Simulation summary

compound & symmetry & case & experiment & method & remark & result \\
\hline
MgZn$_5$O$_6$ & Cm, monoclinic & - & - & vdW-DF-cx & - & electron effective mass m* 0.20 m_e \\
CdIn$_2$GeO$_6$ & P$\bar{6}$m2, hexagonal & - & - & MACE-MPA-0 (machine-learned potential) & without LO-TO splitting & highest Γ-point phonon frequency 724 1/cm \\
Ge$_3$SeTe$_2$ & C2/m, monoclinic & at 4 GPa & - & r2SCAN & - & theoretical energy band gap 0.0 eV \\
SiGeO$_4$ & I4$_1$md, tetragonal & uniaxially strained by -2% along [001] & - & PBEsol & - & atomic volume 9 Å³/atom \\
cubic caesium lead bromide & Pm$\bar{3}$m, cubic & - & - & GW (G₀W₀@LDA) & - & theoretical direct gap E$_g$,dir 2.698 eV \\
RuCoNiSi$_6$ & I4mm, tetragonal & - & - & PET-OMat-S (machine-learned potential) & - & atomic volume 14 Å³/atom \\
CdSnO$_2$ & P4/nmm, tetragonal & at 1.5 GPa & - & rVV10 & - & hole conductivity effective mass (directional harmonic mean) 0.843 m_e \\
MgCd$_3$S$_2$Se$_2$ & Amm2, orthorhombic & (010) in-plane biaxial strain of +2.4% & - & SevenNet-0 (machine-learned potential) & - & atomic volume 28 Å³/atom \\
MgGeAs2 & Pna21 & - & - & PBEsol & - & mass per unit volume 4.144 g/cm3; mean NN distance 2.470 angstrom; a-axis length 7.014 angstrom; unit cell dimension b 8.385 angstrom; cell length c 6.726 angstrom; ⟨d$_{NN}$⟩ (As site, 4-fold coordination) 2.527 angstrom \\
zinc-blende CdTe & F-43m & - & volume = 34.01 Å³/atom (diffraction) & PBE & - & atomic volume 36 Å³/atom \\
Sn$_3$S$_2$Se$_4$ & C2/m, monoclinic & ordering with C2/m symmetry, 33% of pairs unlike & - & r²SCAN+rVV10 & - & theoretical direct gap E$_g$,dir 1.131 eV \\
Ti$_6$GaPb & P$\bar{6}$m2, hexagonal & at 2 GPa & - & LDA & doubtful & DOS within ~0.2 eV of E$_F$ 0.865 states/eV per atom \\